Calculated properties

## chalcopyrite-type LiPN2, P = 20 GPa
GGA-PBEsol results
average volume per atom: 8.3 Å^3/atom
expt.: LiPN2 (I-42d) at ambient pressure: volume = 9.31 Å³/atom (diffraction)

## rhombohedral GaBAs2 in #160, -1.5% uniaxial strain parallel to [0001]
r²SCAN results
average volume per atom: 18.0 Å^3/atom

## tetragonal Ti-Rh-Ir-Al compound TiRhIrAl in #99
GGA-PBEsol results
average volume per atom: 14.0 Å^3/atom

## tetragonal lithium gallium oxide (LiGaO2) in #141
SCAN results
average volume per atom: 8.6 Å^3/atom
expt.: LiGaO2 (Pna21): volume = 10.75 Å³/atom (diffraction)

## B2AsSb in P-4m2
LDA results
average volume per atom: 15.2 Å^3/atom

## zinc-blende AlP in F-43m
GGA-PBE results
average volume per atom: 20.9 Å^3/atom

## antiperovskite La3AlN in #221
r²SCAN results
average volume per atom: 26.5 Å^3/atom

## hexagonal Be in #194, +1.5% isotropic strain within the (10-10) plane
r²SCAN results
average volume per atom: 8.1 Å^3/atom
expt.: unstrained Be (P63/mmc): volume = 8.11 Å³/atom (diffraction)

## palladinite (PdO), P = 15 GPa
GGA-PBEsol results
average volume per atom: 11.4 Å^3/atom
expt.: PdO (P42/mmc) at ambient pressure: volume = 12.23 Å³/atom (diffraction)

## tetragonal Sc-Cu compound ScCu2 in #139
MACE-MPA-0 (machine-learned potential) results
average volume per atom: 15.2 Å^3/atom

## rock-salt RbBr in Fm-3m
rSCAN results
average volume per atom: 41.3 Å^3/atom
expt.: volume = 40.65 Å³/atom (diffraction)

## rocksalt LiCl, +1.2% isotropic strain within the (001) plane
GGA-PBEsol results
average volume per atom: 16.5 Å^3/atom
expt.: unstrained LiCl (Fm-3m): volume = 17.00 Å³/atom (diffraction)

## rhombohedral Ca-Tl compound CaTl in #166
optB88-vdW results
average volume per atom: 29.3 Å^3/atom
expt.: CaTl (Pm-3m): volume = 28.47 Å³/atom (diffraction)

## hexagonal Pt-Rh-Cu compound PtRhCu6 in #187
r²SCAN results
average volume per atom: 12.3 Å^3/atom

## cubic niobium selenide (NbSe) in #221
LDA results
average volume per atom: 20.2 Å^3/atom

## 1T-PdTe2, P = 1 GPa
GGA-PBE results
average volume per atom: 24.9 Å^3/atom
expt.: PdTe2 (P-3m1) at ambient pressure: volume = 23.90 Å³/atom (113 K, diffraction)

## cubic Sc3In
GGA-PBE results
average volume per atom: 23.1 Å^3/atom
expt.: Sc3In (P63/mmc): volume = 23.13 Å³/atom (diffraction)

## zincblende ZnS in #216, -1.5% isotropic strain within the (001) plane
GGA-PBE results
average volume per atom: 20.0 Å^3/atom
expt.: unstrained ZnS (F-43m): volume = 20.51 Å³/atom (diffraction)

## SnSiO4 in I41md
GGA-PBE results
average volume per atom: 10.4 Å^3/atom

## cubic Ta in #229, +2% isotropic strain within the (001) plane
GGA-PBE results
average volume per atom: 18.6 Å^3/atom
expt.: unstrained Ta (Im-3m): volume = 18.06 Å³/atom (diffraction)

## VCd3 in I4/mmm
PW91 results
average volume per atom: 20.3 Å^3/atom

## L12 LuPt3 in #221
GGA-PBEsol results
average volume per atom: 16.3 Å^3/atom
expt.: volume = 16.33 Å³/atom (diffraction)

## tetragonal barium iridium phosphide (BaIr2P2) in #139
BLYP results
average volume per atom: 21.5 Å^3/atom
expt.: volume = 19.58 Å³/atom (diffraction)

## orthorhombic yttrium nickel carbide (YNiC2) in #38
GGA-PBEsol results
average volume per atom: 11.8 Å^3/atom

## hexagonal close-packed Na
SevenNet-0 (machine-learned potential) results
average volume per atom: 37.5 Å^3/atom
expt.: volume = 37.81 Å³/atom (5 K, diffraction)

## AlB2-type TaB2, P = 4 GPa
r²SCAN results
average volume per atom: 9.0 Å^3/atom
expt.: TaB2 (P6/mmm) at ambient pressure: volume = 8.90 Å³/atom (diffraction)

## zincblende SiC, P = 2 GPa
r²SCAN results
average volume per atom: 10.2 Å^3/atom
expt.: SiC (F-43m) at ambient pressure: volume = 10.35 Å³/atom (diffraction)

## cubic lithium zinc germanide (Li2ZnGe) in #216
GGA-PBEsol results
average volume per atom: 14.0 Å^3/atom
expt.: volume = 14.28 Å³/atom (diffraction)

## L12 ScAl3 in Pm-3m, -1.5% biaxial strain in the (110) plane
revPBE results
average volume per atom: 17.2 Å^3/atom

## hexagonal ordered Hf0.5Zr0.5NbN2 in #187
PET-MAD-S 1.6 (machine-learned potential) results
average volume per atom: 11.2 Å^3/atom

## cubic Ag3OI in #221
GGA-PBEsol results
average volume per atom: 18.8 Å^3/atom

## tetragonal hafnium ruthenium platinum silicide (HfRuPtSi2) in #119
revPBE results
average volume per atom: 15.9 Å^3/atom